DFT results

According to PBE, willemite-II Si₃N₄ has a computed band gap of 4.14 eV. Measurements on Si3N4 (amorphous) find a band gap of 5.0 eV (298 K). According to PBEsol, Mg4PbSiO8 (F-43m) (+2% biaxial strain in the (111) plane) has a computed band gap of 1.52 eV. According to HSE06@PBE, orthorhombic MgZnO₂ (Pmn2₁, orthorhombic) has a computed band gap of 3.52 eV. When Mg0.5Zn0.5O (alloy) is measured, the band gap is 4.5 eV (film). According to optB88-vdW, orthorhombic Na₄Mn₄PAs₃ (Pmm2, orthorhombic) (ferromagnetic order) has a computed band gap of 0.00 eV. At the PBE level, a sheet of GaSe shows a computed band gap of 2.18 eV. According to r2SCAN, orthorhombic La₂ScTaO₇ (Cmmm, orthorhombic) (in the La₂LuTaO₇ lattice) has a computed band gap of 3.06 eV. At the PBE level, orthorhombic TaNbSe₅ (Pmm2, orthorhombic) shows a computed band gap of 0.54 eV. According to AM05, trigonal AgAlS₂ (P3m1, trigonal) (+2% [11̄00] uniaxial strain) has a computed band gap of 1.79 eV. Measurements on AgAlS2 (I-42d) find a band gap of 3.19 eV (the energy of the direct band-edge exciton, at 300 K, by thermoreflectance spectroscopy, on a single crystal). At the HSE06 level, rhombohedral Si₂CrMo₂N₅ (R3m, rhombohedral) (remark: not the ground state) shows a computed band gap of 0.00 eV. According to LDA, trigonal GaAlSb₂ (P3m1, trigonal) has a computed band gap of 0.22 eV. At the optB88-vdW level, W2Mo2S3Se5 (Cm) (+2% biaxial strain in the (100) plane, other dimensions held) shows a computed band gap of 0.62 eV. At the LDA level, monoclinic In₃AlN₄ (Cm, monoclinic) (+1.5% isotropic strain within the (001) plane) shows a computed band gap of 0.36 eV. According to HSE06@PBE, SrBaZr2O6 (P4/mmm) has a computed band gap of 5.14 eV. At the HSE06@PBE level, orthorhombic SnGeSi₂O₈ (Cmmm, orthorhombic) (at 5 GPa) shows a computed band gap of 4.74 eV. At the r2SCAN level, WC-type HfN shows a computed band gap of 0.00 eV. Experimentally, HfN (Fm-3m) has a band gap of 0 eV (a metal, no gap). According to r2SCAN, rock-salt LaN (Fm-3m) has a computed band gap of 0.23 eV. At the PBEsol level, Ti3NbCo8 (R3m) (+1.5% biaxial strain in the (11-20) plane) shows a computed band gap of 0.00 eV. According to AM05, CuPt-ordered In₂PAs (-0.5% [0001] uniaxial strain) (remark: doubtful: the gap is so narrow that the bands may be crossed or inverted) has a computed band gap of 0.05 eV. According to PBEsol, tetragonal Sr₂ZrSnO₆ (I4/m, tetragonal) (-0.75% isotropic strain within the (100) plane) has a computed band gap of 4.17 eV. At the PBEsol level, a 2D slab of PtTe₂ shows a computed band gap of 0.74 eV. According to r2SCAN, hexagonal Pt₂SbAs (P6̄m2, hexagonal) ((0001) plane strained biaxially by +2%, remaining dimensions unchanged) has a computed band gap of 0.00 eV. At the r2SCAN level, tetragonal Ti₂Co₃Al₃ (P4̄m2, tetragonal) (+1.5% isotropic strain within the (001) plane) shows a computed band gap of 0.00 eV. According to GW (G0W0@PBEsol), orthorhombic BaTiO₃ (-0.75% [001] uniaxial strain) has a computed band gap of 3.73 eV. Measurements on BaTiO3 (P4mm) find a band gap of 3.2 eV (undoped). At the PBE0@PBE level, orthorhombic Si₂GeO₆ (C222, orthorhombic) (-1% [100] uniaxial strain) shows a computed band gap of 7.32 eV. According to HSE06, rhombohedral Sc₂O₃ (R3̄c, rhombohedral) has a computed band gap of 6.06 eV. Experimentally, Sc2O3 (cubic, Ia-3) has a band gap of 6.0 eV. According to WC, orthorhombic YTaO₄ (Cmmm, orthorhombic) has a computed band gap of 2.69 eV. Experimentally, YTaO4 (phase not stated) has an optical gap of 5.1 eV (undoped, absorption and luminescence spectra). According to PBE0@PBE, Sn2CO6 (C2) has a computed band gap of 3.67 eV. At the HSE06 level, orthorhombic SnSiO₄ (Cmmm, orthorhombic) shows a computed band gap of 4.01 eV. According to WC, tetragonal HfZrS₄ (P4̄m2, tetragonal) has a computed band gap of 0.72 eV. According to GW (G0W0@PBEsol), wurtzite GaP (P63mc) (+5.4% shear strain between [0001] and [11-20]) has a computed band gap of 1.86 eV. Experimentally, GaP (P63mc) has a band gap of 2.19 eV (nanostructure, film, 10 K, photoluminescence excitation). At the PBE0@PBE level, monoclinic CdHgZn₂S₄ (Cm, monoclinic) shows a computed band gap of 2.54 eV. According to HSE06, a 2D slab of Si₃H (+2% equibiaxial in-plane strain) has a computed band gap of 1.47 eV.